Within HSE12, ordered inverse spinel Mg2TiO4 is found to have a calculated widest gap near the Fermi level of 5.814 eV and a calculated gap between filled and empty levels of 5.814 eV.

CuPS3 (P4_2/mnm) was studied in HSE06 hybrid DFT, where its calculated widest gap near the Fermi level equals 2.343 eV and its calculated gap between filled and empty levels equals 2.343 eV. In the lab, it shows a band gap of 2.2 eV (298 K, UV-vis diffuse reflectance).

Within HSE06 hybrid DFT, ZnIn2SSe3 (P1) is found to have a calculated widest gap near the Fermi level of 2.059 eV and a calculated gap between filled and empty levels of 2.059 eV.

Neutral V_O (site 1 of 4) in monazite-type CaSeO4 (simulation box of 24 atoms) was studied in WC, where its calculated widest gap near the Fermi level equals 3.292 eV and its calculated gap between filled and empty levels equals 3.292 eV.